First-principles data

At the DFT (r2SCAN) level, YZn₃ (#62) shows a mean atomic volume of 18.0 Å³ per atom. In experiments on it, the volume is 18.62 Å³/atom (diffraction).
According to DFT (r2SCAN), Zr₅VRu₄ (#123) (remark: not the ground state; doubtful) has a mean atomic volume of 17.5 Å³ per atom.